Calculated properties

At the MACE-MPA-0 (machine-learned potential) level, Ag₂PbGeSe₄ [I4̄, no. 82] shows a volume of 29.8 Å³/atom.
At the DFT-PBE level, Cd₃Hg₃Be₅ZnS₁₂ [P31m, no. 157] ((0001)-plane biaxial strain: -3%) shows a volume of 19.6 Å³/atom.
According to vdW-DF-C09, TaSnPt2Te8 [P2/m] has a formation energy of -0.16 eV/atom.
At the GFN1-xTB (tight binding) level, In2Ga2N3As [Pmm2] shows a volume of 16.8 Å³/atom.
At the DFT-PBEsol level, Cd₂ZnS₂Se [I4̄m2, no. 119] shows a formation energy of -0.64 eV/atom.
At the PET-OMat-S (machine-learned potential) level, AuCu₅Sn₆ [C2/m, no. 12] shows a volume of 20.2 Å³/atom.
According to SCAN, CsPbI₂Br [Pmmm, no. 47] (Pmmm initial structure) (remark: doubtful: it includes the strain energy of another functional's geometry) has a formation energy of -1.33 eV/atom.
At the DFT-PBEsol level, Na₅LiF₆ [C2/m, no. 12] (uniaxial strain ∥ [100]: -0.5%) shows a volume of 11.7 Å³/atom.
At the DFT (LDA) level, marcasite chromium diantimonide (remark: not the ground state) shows a volume of 21.2 Å³/atom. Experimentally, it has a volume of 22.59 Å³/atom (diffraction).
According to DFT (r2SCAN), Hf₂Ti₃N₅ [C2/m, no. 12] ((001)-plane biaxial strain: +2%) has a volume of 10.7 Å³/atom.
At the WC level, Ti₄V₃N₇ [C2/m, no. 12] (remark: doubtful: it includes the strain energy of another functional's geometry) shows a formation energy of -1.56 eV/atom.
According to SCAN, W₆Cr₇ [R3̄m, no. 166] (+1.5% (0001) biaxial strain, out-of-plane dimension fixed) has a calculated band gap of 0.00 eV.
According to PET-OMat-S (machine-learned potential), La₂ScInO₆ [P4/mmm, no. 123] (remark: without LO-TO splitting) has a highest zone-center phonon frequency of 728 cm-1.
According to WC, Sn2Si [Imma] has a density of states within about 0.2 eV of the Fermi level of 0.100 states/eV per atom.
At the RPBE level, HfSiC₂ [P3m1, no. 156] shows a hole mass (harmonic mean over directions) of 0.885 m_e.
At the DFT-PBEsol level, In₃GaN₄ [Cm, no. 8] ((100)-plane biaxial strain: +2.4%) shows a longest distance from Ga to its first shell of neighbours of 2.070 Å and a strain normal to the (100) plane of -1.717 %.